Calculated properties

compound & symmetry & theory & cell volume per atom [A^3/atom] & observed \\
\hline
CuTaS3 & Pnma & r2SCAN+D4 & 19.6 & volume 19.80 Å³/atom (diffraction) \\